{"formula": "α-Mg (0001) surface", "case": "film 7.7 angstroms in thickness", "expt.": "work function 3.84 eV (hcp, (0001) face)", "xc": "LDA", "E_vac − E_F [eV]": 3.93}
{"formula": "ordered Hf0.5Zr0.5STe", "sg": "#6", "xc": "PBE+D3(BJ)", "DOS within ~0.2 eV of E_F [states/eV per atom]": 0.215}
{"formula": "Hf2Zr3Si2N3", "sg": "Immm", "xc": "PET-MAD-S 1.6 (machine-learned potential)", "cell volume per atom [Å³/atom]": 14.9}
{"formula": "titanium sulfide (TiS2)", "sg": "#164", "xc": "optB86b-vdW", "remark": "doubtful: the average over energy may be far from the value at the Fermi level itself, and can even change the other way", "DOS within ~0.2 eV of E_F [states/eV per atom]": 0.187}
{"formula": "HfN4Si2", "sg": "#9", "case": "O(N) defect (site 1 of 4), on 1 of 16 sublattice sites", "xc": "LDA", "remark": "doubtful", "net μ_spin per cell [μ_B]": 0.049, "largest local spin magnetic moment μ_spin [μ_B]": 0.005}
{"formula": "gallium vanadium nitride (Ga3V3N8)", "sg": "#174", "case": "C(N) defect (next to 3 V), on 1 of 16 sublattice sites", "xc": "PBEsol", "lattice parameter a [Å]": 8.177, "cell parameter along the c axis [Å]": 3.122, "mean distance between the dopant and its 3 nearest neighbours [Å]": 1.905, "relative change in volume per atom [%]": 0.600}
{"formula": "H4MgMnO4", "case": "freestanding sheet", "xc": "SevenNet-l3i5 (machine-learned potential)", "remark": "not the ground state", "mean in-plane stiffness (2D Young's modulus) [N/m]": 52.93}
{"formula": "TlInP2", "sg": "R3m", "xc": "r2SCAN0", "theoretical band gap [eV]": 0.80}